{"formula": "MnP-type RhSi", "xc": "r²SCAN", "length of lattice vector a [Å]": 5.5445, "b-axis length [Å]": 3.0898, "unit cell dimension c [Å]": 6.3786, "lab value": "a = 5.552, b = 3.064, c = 6.374 Å (single crystal, single-crystal X-ray diffraction, on the paper's own axes)"}
{"formula": "perovskite-type CaTiO3 in which gallium replaces 1 of the titanium atoms and fluorine replaces 1 of the oxygen atoms in 8 formula units", "case": "stress-free P1 cell, most stable ordering found, pseudocubic frame with a ≤ b ≤ c", "xc": "PBEsol", "remark": "not checked against measurements", "length of lattice vector a [Å]": 3.787, "cell length b [Å]": 3.802, "cell length c [Å]": 3.836, "volume per formula unit [Å^3]": 55.21, "average M–X–M angle between connected octahedra [°]": 153.2, "greatest deviation of any interaxial angle from 90° [°]": 1.2}
{"formula": "Al0.67Sc0.33N with 16.7% cation-site Ga doping in the layered-hexagonal (h-BN-type) phase, layers held planar", "case": "+3% biaxial strain relative to the wurtzite phase's (0001) plane, one Al24Sc16Ga8N48 SQS cell", "xc": "PBEsol", "remark": "not checked against measurements", "unit-cell dimension a [Å]": 3.372, "c-axis length [Å]": 4.414}
{"formula": "Li2MgTl", "sg": "Fm-3m", "xc": "RPBE", "length of lattice vector a [Å]": 6.892, "lab value": "a = 6.803 Å (diffraction)"}
{"formula": "zinc blende AlN with Ca on 4.17% of the cation sites and V on 2.08% of the cation sites", "case": "stress-free, one quasi-random Al45Ca2VN48 cell", "xc": "PBEsol", "remark": "not checked against measurements", "unit-cell dimension a [Å]": 4.413}
{"formula": "perovskite SrTiO3 with 1 Ce for Ti in 4 formula units", "case": "stress-free, space group P1, pseudocubic axes a ≤ b ≤ c", "xc": "r2SCAN+rVV10", "remark": "not checked against measurements", "length of lattice vector a [Å]": 3.973, "cell length b [Å]": 3.974, "cell length c [Å]": 4.104, "volume per formula unit [Å^3]": 64.81, "average M–X–M angle between connected octahedra [°]": 161.3, "greatest deviation of any interaxial angle from 90° [°]": 0.2}
{"formula": "Li2PtIn", "sg": "F-43m", "xc": "r²SCAN", "length of lattice vector a [Å]": 6.3282}
{"formula": "Be,O-codoped wurtzite Al0.67Sc0.33N with 4.17% of the cation sites occupied by Be and 4.17% of the anion sites by O", "case": "fully relaxed Al30Sc16Be2N46O2 supercell, one special quasi-random structure", "xc": "LDA", "remark": "not checked against measurements", "unit-cell dimension a [Å]": 3.245, "c-axis length [Å]": 4.885}
{"formula": "Ta", "sg": "P42/mnm", "xc": "r²SCAN", "length of lattice vector a [Å]": 10.209, "unit cell dimension c [Å]": 5.304, "lab value": "a = 10.194, c = 5.313 Å (tetragonal beta-uranium type, X-ray diffraction)"}
{"formula": "layered hexagonal (held flat) AlN with B on 25% of the cation sites, with the dopants confined to every second basal plane", "case": "stress-free, Al36B12N48 cell", "xc": "r²SCAN", "remark": "not checked against measurements", "unit-cell dimension a [Å]": 3.259, "c-axis length [Å]": 4.032}
{"formula": "anatase TiO2 supercell of 16 formula units with 1 Y substituting for Ti and 1 Cl for O", "case": "lowest-energy configuration found, zero stress, space group Pm, axes of the ideal anatase cell with a ≤ b", "xc": "PBEsol", "remark": "not checked against measurements", "length of lattice vector a [Å]": 3.802, "cell length b [Å]": 3.829, "cell length c [Å]": 9.733, "volume per formula unit [Å^3]": 35.42, "greatest deviation of any interaxial angle from 90° [°]": 0.6}
{"formula": "Zn and Hf co-doped wurtzite GaN (8.33% and 8.33% of cation sites, respectively)", "case": "(0001) growth plane, 0% biaxial strain, disorder represented by a single quasi-random Ga40Zn4Hf4N48 supercell", "xc": "PBEsol", "remark": "not checked against measurements", "unit-cell dimension a [Å]": 3.224, "c-axis length [Å]": 5.200}